Simulation summary

compound	space group	case	method	calculated minimum direct band gap [eV]	expt.
ordered GaTe₀.₅Se₀.₅	P3m1	at 6 GPa	HSE06@PBE	1.106	GaTe0.5Se0.5 (alloy, monoclinic, C2/m): band gap 1.8 eV (nanostructure, photoluminescence)
Al₂InN₃	P3m1	-4.5% biaxial strain in the (0001) plane	PBE0@PBE	2.671	-
In3AlPAs3	R3m	-	r²SCAN+D4	0.938	-
F₆K₅Li	P3̄m1	-	HSE06@PBE	8.034	-
monoclinic O₆Sr₂WZn	-	+0.75% biaxial strain in the (001) plane	mBJ	4.261	-
GeIn₈O₁₆Si	P1̄	at 6 GPa	PBE	1.341	-
Ga6Al2TeSe7	P3m1	-1% biaxial strain in the (10-10) plane	r²SCAN+D3(BJ)	0.994	-
SZn	P6₃/mmc	-	HSE06@PBE	2.812	SZn (β, F-43m): band gap 3.54 eV (300 K)